First-principles data

MoV₄ (P-1); HSE06; theoretical band gap 0.00 eV
ScInSe₃ (P2₁/m); DD-r²SCANH; theoretical band gap 2.44 eV
AgTlTe (Pnma), biaxially strained by +0.8% in the (001) plane; r²SCAN+rVV10; theoretical band gap 0.84 eV
GaAl₂N₃ (Imm2), under 9 GPa; revM06; theoretical band gap 6.37 eV; vs expt.: GaAl2N3 (alloy, P63mc): band gap 4.87 eV (film, optical transmittance and reflectance)
SnGeC3Si (Cm); HISS; theoretical band gap 0.81 eV
Si₂Cl (R-3m); r²SCAN+rVV10; theoretical band gap 1.29 eV
indium nitride; HSE06; theoretical band gap 0.74 eV; vs expt.: band gap 0.7 eV (photoluminescence)
Pd₂RhAl₃ (P-3m1); LDA; theoretical band gap 0.00 eV
O1-nickel dioxide, +2.4% [1-100]/[0001] shear strain; DSH; theoretical band gap 3.21 eV
MgYNS (P4/mmm); LDA; theoretical band gap 0.59 eV
AuGaSSe (I2₁2₁2₁), fixed AgGaSSe cell; PBEsol; theoretical band gap 0.00 eV
GaAlO₃ (R3c); r2SCAN; theoretical band gap 4.80 eV; vs expt.: GaAlO3 (alloy, R-3c): band gap 6.45 eV (film, XPS energy-loss onset)
Ca₃Hg₂P₄ (C2/m); r²SCAN+D3(BJ)-ATM; theoretical band gap 0.00 eV
BaAu₃Si (Pm-3m); PBEsol; theoretical band gap 0.00 eV
LiSrN (P4₂/mmc); GW (G₀W₀@r²SCAN); theoretical band gap 0.99 eV
magnesium sesquicarbide (C2/m); HSE06; theoretical band gap 2.31 eV